{"compound": "B3P2Sb", "space_group": "P3m1", "method": "LDA+SOC", "remark": "doubtful: it includes the strain energy of another functional's geometry", "ΔEf [eV atom⁻¹]": -0.01}
{"compound": "LaScAl2O6", "space_group": "P-3m1", "method": "r2SCAN meta-GGA", "crystallographic density Dx [g/cc]": 4.680, "average nearest-neighbor distance ⟨dNN⟩ [Å]": 1.930, "a-axis lattice constant [Å]": 3.451, "c [Å]": 11.48, "mean distance d_avg of the 6 nearest atoms from the Sc site [Å]": 2.182}
{"compound": "Hf2SnGeO8", "space_group": "#71", "system": "biaxial ε∥ = -0.8%, (001) plane", "method": "DFT (PBE)", "volume [A^3/atom]": 11.9}
{"compound": "Sc2InAlN4", "space_group": "#160", "system": "R3m ordered phase, 30% dissimilar pairs", "method": "PET-MAD-S 1.6 (machine-learned potential)", "isotropic shear modulus μ (Hill approximation) [GPa]": 135.8, "Young's modulus (Voigt–Reuss–Hill average) [GPa]": 335.8, "ω_max(Γ) of the simulation cell [cm^-1]": 726.0, "total energy with respect to the R-3m configuration with 40% unlike-atom pairs [meV/atom]": -0.229, "Poisson's ratio (Hill)": 0.236, "polycrystalline longitudinal sound velocity [km s⁻¹]": 8.452}
{"compound": "Al3PAs2", "space_group": "#156", "method": "GW (G0W0@PBE)", "computed energy band gap [eV]": 2.06}
{"compound": "TaVNbCN2", "space_group": "#38", "system": "biaxial ε∥ = -3%, (010) plane", "method": "r2SCAN meta-GGA", "a-axis lattice constant [Å]": 5.480, "unit-cell parameter b [Å]": 9.228, "c [Å]": 4.963, "crystallographic density Dx [g/cc]": 9.656, "average nearest-neighbor distance ⟨dNN⟩ [Å]": 2.047, "min. Ta–1NN distance [Å]": 2.112}
{"compound": "LaN", "space_group": "#225", "system": "keeping the HoN lattice", "method": "PET-OMat-S (machine-learned potential)", "polycrystalline longitudinal sound velocity [km s⁻¹]": 6.549, "vt (polycrystal) [km s⁻¹]": 2.818, "Debye temperature from elastic constants [K]": 388.9, "observed": "unstrained LaN (B1, Fm-3m): Debye temperature 300 K (calorimetric, computed per mole of metal atoms only, low-temperature specific heat)"}
{"compound": "Y3Sc3InN7", "space_group": "R3m", "system": "-1.5% uniaxial strain along [0001]", "method": "DFT (PBE)", "average transverse strain [%]": 0.303}
{"compound": "CsO3Cl", "space_group": "#62", "method": "MACE-MPA-0 (machine-learned potential)", "volume [A^3/atom]": 24.0, "observed": "CsO3Cl (R3m): volume 19.67 Å³/atom (298 K, diffraction)"}
{"compound": "Zn2SSe", "space_group": "#156", "system": "+1.6% biaxial strain parallel to (0001), zero out-of-plane strain", "method": "LAK", "effective mass of electrons [m_0]": 0.19}
{"compound": "TiW3Al2C2", "space_group": "P-6m2", "method": "MACE-MPA-0 (machine-learned potential)", "isotropic shear modulus μ (Hill approximation) [GPa]": 106.6, "Young's modulus (Voigt–Reuss–Hill average) [GPa]": 271.9, "ω_max(Γ) of the simulation cell [cm^-1]": 583.0, "relative energy vs. P3m1 ordering [meV/atom]": 5.467}
{"compound": "rock-salt CaS", "method": "DFT (PBE)", "remark": "without LO-TO splitting", "ω_max(Γ) [cm^-1]": 215, "observed": "highest zone-centre phonon 229 cm⁻¹ (single crystal, infrared reflection)"}